Simulation summary

Crystal & Space group & Method & Volume [Å³/atom] & experiment \\
\hline
Hf3Ti3Al2 & Pmm2 & PBEsol & 18.2 & - \\
CoPd2PtSe6 & R-3 & OFR2 & 19.0 & - \\
Mg4Zn4TeSe7 & Pm & r2SCAN & 25.2 & - \\
B19 MoIr & Pmma & PBEsol & 14.5 & volume 14.64 Å³/atom (diffraction) \\
Fe2Te & P-3m1 & rVV10 & 18.3 & - \\
SrAl2Ge2O8 & P-3 & r2SCAN+D3(BJ)-ATM & 14.5 & - \\
Cu2SiTe3 & Cm & r2SCAN & 26.0 & - \\
ScZrRuAg & P4mm & r2SCAN & 18.6 & - \\
SrMgCl4 & Cmmm & r2SCAN & 27.3 & - \\
Sc3AlSe4Te2 & C2 & r2SCAN & 26.4 & - \\
Pd3Ag4 & Immm & WC & 15.8 & - \\
silver vanadium trioxide (AgVO3) & Im-3 & PET-MAD-S 1.6 (machine-learned potential) & 10.3 & AgVO3 (C2/c): volume 14.08 Å³/atom (diffraction) \\
La2Pd4P3 & I-4m2 & r2SCAN & 18.9 & - \\
Rb2PdSSe & Imm2 & r2SCAN & 28.0 & - \\
CsKCuBrCl6 & I-4m2 & MACE-MPA-0 (machine-learned potential) & 32.1 & - \\
Ba2Au3 & Cmcm & r2SCAN & 30.8 & - \\
LiAlSi2O6 & C2/c & rigid-ion Morse (force field) & 9.8 & volume 9.71 Å³/atom (54 K, diffraction) \\
Ra2Si & Fm-3m & r2SCAN & 46.2 & - \\
TiIr4Al5 & P4/mmm & r2SCAN & 14.0 & - \\
LaO2 & Amm2 & r2SCAN & 15.5 & - \\
Sr4HfTi3O11 & Pm & r2SCAN & 13.2 & - \\
Zn2SeS & R3m & r2SCAN & 21.1 & - \\
SrMg4 & I4/m & PET-OMAD-S (machine-learned potential) & 27.3 & SrMg4 (P63/mmc): volume 30.15 Å³/atom (diffraction) \\
Ba5Ca & P4/mmm & PET-OMat-S (machine-learned potential) & 60.2 & - \\